MACE-MPA-0+D3(BJ) (machine-learned potential) run on 1T-hafnium disulphide (space group P-3m1), (0001) biaxial strain, ε = -3% (remark: without LO-TO splitting) finished: highest Γ-point phonon frequency = 350 cm^-1; vs experimental value: unstrained HfS2 (1T, P-3m1): highest zone-centre phonon 340.2 cm⁻¹ (300 K, Raman scattering)
PBE run on ZrTiO4 (zirconium titanate) (space group Cmmm), under uniaxial strain of +1.5% in the [001] direction (remark: without LO-TO splitting) finished: highest Γ-point phonon frequency = 759 cm^-1; vs experimental value: unstrained ZrTiO4 (alloy, Pbcn): highest zone-centre phonon 799 cm⁻¹ (Raman spectroscopy)
RPBE run on TiMoN2 (space group P4/mmm) (remark: without LO-TO splitting) finished: highest Γ-point phonon frequency = 490 cm^-1
PET-OMat-S (machine-learned potential) run on tetragonal STO, (001) biaxial strain, ε = +1.5% (remark: without LO-TO splitting) finished: highest Γ-point phonon frequency = 782 cm^-1; vs experimental value: unstrained SrTiO3 (cubic perovskite, Pm-3m): highest zone-centre phonon 544 cm⁻¹ (single crystal, 300 K, infrared ellipsometry)
PBE run on Sr2GaTaO6 (strontium gallium tantalate) (space group I4/m) (remark: without LO-TO splitting) finished: highest Γ-point phonon frequency = 807 cm^-1
PET-OMat-S (machine-learned potential) run on GaIn2Sb3 (space group P3m1) (remark: without LO-TO splitting) finished: highest Γ-point phonon frequency = 192 cm^-1
r²SCAN run on rock-salt LaTe (space group Fm-3m) (remark: without LO-TO splitting) finished: highest Γ-point phonon frequency = 148 cm^-1
PBEsol run on MgCdTe2 (space group P3m1), (0001) biaxial strain, ε = -1.5% (remark: without LO-TO splitting) finished: highest Γ-point phonon frequency = 252 cm^-1